Calculated properties

B2 AuCd in Pm-3m / r2SCAN / formation energy: -0.21 eV/atom; vs measured: formation enthalpy -37.8 kJ/mol
NaSrP in P-62m / r2SCAN / formation energy: -0.99 eV/atom
Sb2O2BrCl in P-1 / r2SCAN / formation energy: -1.19 eV/atom
TlNi2S2 in I4/mmm / r2SCAN / formation energy: -0.39 eV/atom
NH4SbS2 in C2/c / r2SCAN+rVV10 / formation energy: -0.38 eV/atom
SrZnSb2 in I4/mmm / r2SCAN+rVV10 / formation energy: -0.69 eV/atom
Y2RuSi2 in C2/m / r2SCAN / formation energy: -0.92 eV/atom
InS in P63/mmc / r2SCAN / formation energy: -0.71 eV/atom; vs measured: InS (Pnnm): formation enthalpy -133.9 kJ/mol, or -0.6939 eV/atom (298 K)
Li6SrRh in R-3m / r2SCAN / formation energy: 0.00 eV/atom
Li2PtAu in P4/mmm / PBEsol / formation energy: -0.50 eV/atom
Ca3Au in Pnma / r2SCAN / formation energy: -0.50 eV/atom
PdAg4Cd2In2 in Fmmm / r2SCAN / formation energy: -0.13 eV/atom
pyrite-type CuTe2 / r2SCAN / formation energy: -0.01 eV/atom
HgI in R3m / HSE06+D3 / formation energy: -0.27 eV/atom; vs measured: Hg2I2 (I4/mmm): formation enthalpy -120.9 kJ/mol (298 K)
Na2TiAs2 in Ibam / r2SCAN+rVV10 / formation energy: -0.70 eV/atom
Tb3Rh4In in P4/mmm / r2SCAN / formation energy: -0.83 eV/atom
PaS3 in Pm-3m / r2SCAN+rVV10 / formation energy: -1.07 eV/atom
CuScTe2 in C2/m / HSE06+D3 / formation energy: -0.96 eV/atom
KAgCa2Cl6 in R3 / r2SCAN+rVV10 / formation energy: -2.25 eV/atom
Li11Si6As5Te22 in P1 / r2SCAN+rVV10 / formation energy: -0.45 eV/atom
NaF in Cmcm / r2SCAN+rVV10 / formation energy: -2.94 eV/atom; vs measured: NaF (Fm-3m): formation enthalpy -135.94 kcal/mol (298 K)
LiCaLaN2 in P3m1 / r2SCAN+rVV10 / formation energy: -1.08 eV/atom
LaLuSc4Ru2 in Cm / r2SCAN / formation energy: -0.30 eV/atom
Tl2CdSe2 in Ibam / r2SCAN+rVV10 / formation energy: -0.49 eV/atom
Li2AuSb in P63/mmc / r2SCAN+rVV10 / formation energy: -0.55 eV/atom
AuSiP in R3m / optB86b-vdW / formation energy: -0.18 eV/atom
CsKWO4 in Cmcm / r2SCAN / formation energy: -2.33 eV/atom
NaLiGa2S4 in I-4 / r2SCAN / formation energy: -1.14 eV/atom
Na4ZnPCl3 in P63/mmc / r2SCAN+rVV10 / formation energy: -1.60 eV/atom
Ca2N in P63/mmc / r2SCAN+rVV10 / formation energy: -0.92 eV/atom
NaNb2CS2 in P-3m1 / r2SCAN / formation energy: -1.15 eV/atom
ferroelectric LiNbO3 in R3c / r2SCAN+D4 / formation energy: -2.84 eV/atom; vs measured: formation enthalpy -1338 kJ/mol